* Fe-Rh-Cu compound FeRhCu2 (P4/mmm): GGA-PBEsol volume 12.1 Å³ per atom
* Sc5SbTe4 (Immm): r2SCAN+D3(BJ) computed band gap 0.00 eV
* TiCo7 (P-6m2), -0.75% biaxial strain in the (0001) plane: r2SCAN meta-GGA (remark: doubtful) volume 11.0 Å³ per atom
* MnTeS2 (R-3m), +2% (0001) biaxial strain, out-of-plane dimension fixed: DFT-LDA DOS within ~0.2 eV of EF 0.730 states/eV per atom, ⟨vF⟩ 3.570 10⁵ m/s, spin polarization near the Fermi level -51.39 %, largest local magnetic moment (spin contribution) 1.933 μ_B, magneto-crystalline anisotropy energy (MAE) per volume (positive values favour an easy axis) -1.431 MJ/m³, orbital moment m_orb of the most strongly magnetic element 0.018 μ_B
* SnBrCl (Cmmm): r2SCAN meta-GGA ρ 3.804 g/cm³, average distance from each atom to its closest neighbor 2.884 Å, lattice parameter a 9.375 Å, unit cell dimension b 10.03 Å, lattice parameter c 4.347 Å, mean distance d_avg of the 6 nearest atoms from the Sn site 2.914 Å
* Eu3SnZnTe5 (europium tin zinc telluride) (R3m): GGA-PBEsol (remark: doubtful: the average over energy may be far from the value at the Fermi level itself, and can even change the other way) DOS within ~0.2 eV of EF 1.325 states/eV per atom, spin polarization near the Fermi level 93.13 %
* K3TeO3F3 (R3), (0001) in-plane biaxial strain of -1.5%: GGA-PBEsol strain energy per atom 1.839 meV per atom, average of the two in-plane principal stresses (tension taken as positive) -1.005 GPa
* AuPbSeF (P4/nmm): HSE06 hybrid DFT average electron effective mass 0.36 m_e
* TaPtS2Se2 (P2/m), under an applied pressure of 4 GPa: OFR2 DOS within ~0.2 eV of EF 0.548 states/eV per atom
* C12H20CoN2O12 (C2/m), at 0.5 GPa: r2SCAN+rVV10 (remark: doubtful: it relaxed to a cell whose proportions differ from the given one's by over 8%) largest local magnetic moment (spin contribution) 2.676 μ_B
* PtNiCu2Al6 (P3m1): vdW-DF-cx computed band gap 0.00 eV
* InSbS3 (Cmc21): SevenNet-l3i5+D3(BJ) (machine-learned potential) lowest zone-centre optic mode frequency (negative when imaginary) 19.41 cm-1
* Cu2CdGeSeS3 (P1): GGA-PBEsol heat of formation -0.39 eV per atom
* InAl4P4As (Imm2): GGA-PBEsol heat of formation -0.47 eV per atom
* Fe-Ir-Pt compound FeIrPt6 (I4/mmm): GGA-PBEsol (remark: without LO-TO splitting) top zone-centre optical mode 224 cm-1
* Mn-Ni-Cu compound MnNi8Cu2 (C2/m): r2SCAN meta-GGA magnetization M 0.79 μ_B/atom
* Al2SSe2 (Immm): WC heat of formation -0.91 eV per atom
* Co-Al compound Co5Al (Amm2), spin polarisation off: r2SCAN meta-GGA DOS within ~0.2 eV of EF 1.933 states/eV per atom
* LiBa4Bi3O12 (lithium barium bismuth oxide) (Im-3m), uniaxial strain ε = -2% along [111]: GGA-PBEsol (remark: doubtful: two programs disagree under PBEsol) computed band gap 0.36 eV
* Mo3PtS7Te (Pm), -2.4% uniaxial strain along [100]: r2SCAN+D3(BJ) volume 19.5 Å³ per atom
* La2NiZrO6 (lanthanum nickel zirconium oxide) (R-3), keeping the La2NiTiO6 lattice: HSEsol largest local magnetic moment (spin contribution) 1.709 μ_B
* Li7TaO6 (lithium tantalum oxide) (R3), (10-10) in-plane biaxial strain of -0.5%: DFT-LDA computed band gap 4.43 eV
* AsNi2GaO6 (R3), keeping the SbNi2GaO6 lattice: vdW-DF-cx+U largest local magnetic moment (spin contribution) 1.785 μ_B
* gamma-GaSe (R3m), +1.5% uniaxial strain along [11-20]: HLE17 computed minimum vertical band gap 1.382 eV; vs expt.: unstrained GaSe (R3m): band gap 2.0 eV
* CO2 (Pa-3), +1.5% uniaxial strain along [110]: r2SCAN+D3(BJ) average electron effective mass 0.70 m_e
* Y2SeO6 (I-42m), (110) in-plane biaxial strain of -2%: r2SCAN meta-GGA (remark: doubtful) directionally averaged hole effective mass (harmonic mean) 1.773 m_e
* AgGaO2 (silver gallium oxide) (Pna21), (100) in-plane biaxial strain of -0.5%: r2SCAN meta-GGA (remark: doubtful) directionally averaged hole effective mass (harmonic mean) 5.832 m_e
* LiSnNO (Pmmn), keeping the LiTiNO lattice: GGA-PBEsol average distance from each atom to its closest neighbor 2.009 Å, mean distance d_avg of the 6 nearest atoms from the Sn site 2.087 Å
* KMgCuS2 (potassium magnesium copper sulfide) (P2/c): GGA-PBEsol volume 23.0 Å³ per atom
* C7H10O5 (P1), under an applied pressure of 3 GPa: HSE06+D3(BJ) computed minimum vertical band gap 6.608 eV
* Fe-Rh-Pt-Ni compound Fe2Rh3Pt2Ni (Amm2): GGA-PBEsol DOS within ~0.2 eV of EF 1.428 states/eV per atom, spin polarization near the Fermi level 4.27 %, largest local magnetic moment (spin contribution) 2.479 μ_B
* As2SSe2 (C2/m), under an applied pressure of 0.5 GPa: r2SCAN+D3(BJ) directionally averaged hole effective mass (harmonic mean) 0.439 m_e, median optical excitation energy 3.046 eV